Simulation summary

hexagonal La₂O₃ [P-3m1] was studied in vdW-DF-cx, where its E_form equals -3.5 eV per atom. Experiment gives La2O3 (P-3m1) a formation enthalpy of -1794 kJ/mol (A-type). Within HSE06+D3, mullite-type Ga₄Bi₂O₉ is found to have a unit-cell parameter a of 7.881 angstrom, a cell length b of 8.246 angstrom and a lattice parameter c of 5.869 angstrom. In experiments on it, a = 7.64, b = 8.114, c = 5.794 Å (293 K, diffraction, on the paper's own axes). Within r²SCAN, SnSr₂S₃F₂ [Pnma] is found to have a unit-cell parameter a of 5.967 angstrom, a cell length b of 18.898 angstrom and a lattice parameter c of 5.975 angstrom. Measurements on it find a = 5.936, b = 18.842, c = 5.949 Å (diffraction, on the paper's own axes). HgTlCl₃ [Pnma] (on the r2SCAN+rVV10 structure) was studied in DD-r2SCANH with spin-orbit coupling, where its theoretical Eg^dir equals 4.27 eV. As measured, it has a band gap of 2.74 eV (single crystal, 292 K, optical absorption edge).